Simulation summary

BaPd5 in P6/mmm / r2SCAN+rVV10 / N(E) within ~0.2 eV of E_F 0.893 states/eV per atom
YZnGa in P63mc, at 4 GPa / LDA (VWN) / N(E) within ~0.2 eV of E_F 0.163 states/eV per atom
CuAu2AsS4 in I-42m / rVV10 / N(E) within ~0.2 eV of E_F 0.205 states/eV per atom
V3Ag in Cmmm / hybrid DFT (HSE06) / N(E) within ~0.2 eV of E_F 0.613 states/eV per atom / avg. Fermi velocity v_F 5.026 10⁵ m/s
MgScAg2 in Fm-3m / rSCAN / N(E) within ~0.2 eV of E_F 0.633 states/eV per atom / avg. Fermi velocity v_F 5.551 10⁵ m/s
TiHfCu2Ge4 in P4mm, on the lattice of TiTaCu2Ge4 / hybrid DFT (HSE06) / N(E) within ~0.2 eV of E_F 0.353 states/eV per atom
FeNi2ZnN in P4/mmm / DFT (LDA) / N(E) within ~0.2 eV of E_F 0.948 states/eV per atom / near-E_F spin polarization -10.54 % / maximum atom-resolved spin moment 1.552 μ_B
LiZrSe2 in P-3m1, -0.75% uniaxial strain along [0001] / HSEsol / N(E) within ~0.2 eV of E_F 0.342 states/eV per atom / avg. Fermi velocity v_F 6.117 10⁵ m/s / energy relative to the unstrained structure 0.280 meV/atom / tension-positive uniaxial stress -0.683 GPa
rock-salt indium(II) selenide, +2.25% biaxial strain in the (001) plane, other dimensions held / DFT (r2SCAN) / N(E) within ~0.2 eV of E_F 0.487 states/eV per atom / avg. Fermi velocity v_F 8.256 10⁵ m/s / energy relative to the unstrained structure 9.309 meV/atom / mean in-plane normal stress in the tension-positive convention 2.348 GPa
CaIr2C2 in Fddd / DFT (LDA) / N(E) within ~0.2 eV of E_F 0.424 states/eV per atom
ordered W0.5Mo0.5Pt in Cmmm / hybrid DFT (HSE06) / N(E) within ~0.2 eV of E_F 0.610 states/eV per atom / avg. Fermi velocity v_F 4.308 10⁵ m/s
MnPd3 in Pm-3m, on the lattice of MnNi3 / r2SCAN+SOC / N(E) within ~0.2 eV of E_F 0.743 states/eV per atom / maximum atom-resolved spin moment 3.729 μ_B / maximum absolute site-resolved orbital moment m_orb 0.007 μ_B [experimental value: MnPd3 (I4/mmm): ordered moment 4 μB (for Mn, give or take 0.2, by neutron diffraction, on a polycrystal)]
BaNi3Ag2 in P6/mmm / SCAN / N(E) within ~0.2 eV of E_F 0.943 states/eV per atom
La2ZnSi in Amm2 / DFT (r2SCAN) / N(E) within ~0.2 eV of E_F 0.819 states/eV per atom / avg. Fermi velocity v_F 2.342 10⁵ m/s / directionally averaged bare plasma frequency 2.167 eV / directionally averaged resistivity–mean free path product 33.66 10⁻¹⁶ Ω m²
In3AlAs3Bi in R3m / DFT-PBEsol / N(E) within ~0.2 eV of E_F 0.106 states/eV per atom / isotropic shear modulus μ (Hill approximation) 21.27 GPa / Young's modulus (Voigt–Reuss–Hill average) 56.06 GPa / C11 81.98 GPa / C12 37.43 GPa / C13 32.59 GPa
Ti2W in I4/mmm / hybrid DFT (HSE06) / N(E) within ~0.2 eV of E_F 1.119 states/eV per atom / avg. Fermi velocity v_F 3.347 10⁵ m/s
L10 MnRh in P4/mmm / DFT (r2SCAN) / N(E) within ~0.2 eV of E_F 0.830 states/eV per atom / avg. Fermi velocity v_F 3.993 10⁵ m/s / near-E_F spin polarization 65.63 % / maximum atom-resolved spin moment 3.771 μ_B [experimental value: ordered moment 2.3 μB (tetragonal CuAu (L1_0) type, for Mn, 77 K, neutron diffraction)]
ZrCuAl2 in P4/mmm / revTPSS / N(E) within ~0.2 eV of E_F 0.387 states/eV per atom / avg. Fermi velocity v_F 5.537 10⁵ m/s
YFe2GeSi in I4mm, +1.5% biaxial strain in the (001) plane, other dimensions held / hybrid DFT (HSE06) / N(E) within ~0.2 eV of E_F 0.247 states/eV per atom / near-E_F spin polarization -2.75 %
InAl2P2Sb in P3m1, on the lattice of GaAl2P2Sb / WC / N(E) within ~0.2 eV of E_F 0.169 states/eV per atom
Ti2Sn in P6_3/mmc / r2SCAN+SOC (remark: doubtful) / N(E) within ~0.2 eV of E_F 0.439 states/eV per atom
ordered TiS0.5Se1.5 in Pm, +3% uniaxial strain along [100], other dimensions held / DFT (LDA) / N(E) within ~0.2 eV of E_F 0.266 states/eV per atom
Ti4BN3 in Pm-3m, on the lattice of Hf4BN3 / optB88-vdW / N(E) within ~0.2 eV of E_F 0.476 states/eV per atom
BaLaCu4 in P6/mmm / r2SCAN+D4 (remark: doubtful) / N(E) within ~0.2 eV of E_F 0.562 states/eV per atom
PtSiGe in Pmn2_1 / hybrid DFT (HSE06) / N(E) within ~0.2 eV of E_F 0.257 states/eV per atom
Zr3Nb3N4 in R32 / optB88-vdW / N(E) within ~0.2 eV of E_F 0.526 states/eV per atom
CaPdAuZn in R3m, on the lattice of CaPdCuZn / WC / N(E) within ~0.2 eV of E_F 0.353 states/eV per atom / avg. Fermi velocity v_F 7.669 10⁵ m/s
VIr3 in Pm-3m, at 3 GPa / HSE12+SOC / N(E) within ~0.2 eV of E_F 0.302 states/eV per atom / avg. Fermi velocity v_F 6.724 10⁵ m/s
ZrTiAg in I4mm, +2% uniaxial strain along [100] / rev-vdW-DF2 / N(E) within ~0.2 eV of E_F 0.693 states/eV per atom / avg. Fermi velocity v_F 3.224 10⁵ m/s / energy relative to the unstrained structure 2.190 meV/atom / tension-positive uniaxial stress 1.962 GPa
RuRh in Pmmn, on the lattice of RuPt / SOGGA / N(E) within ~0.2 eV of E_F 1.097 states/eV per atom / avg. Fermi velocity v_F 4.632 10⁵ m/s
Ti3NbIn2 in P4/mmm, at 10 GPa / hybrid DFT (HSE06) / N(E) within ~0.2 eV of E_F 0.383 states/eV per atom
MgYGaSn in Pmmm / DFT-PBEsol / N(E) within ~0.2 eV of E_F 0.409 states/eV per atom / avg. Fermi velocity v_F 6.886 10⁵ m/s / isotropic shear modulus μ (Hill approximation) 37.36 GPa / Young's modulus (Voigt–Reuss–Hill average) 93.52 GPa / directionally averaged bare plasma frequency 5.782 eV / directionally averaged resistivity–mean free path product 12.98 10⁻¹⁶ Ω m²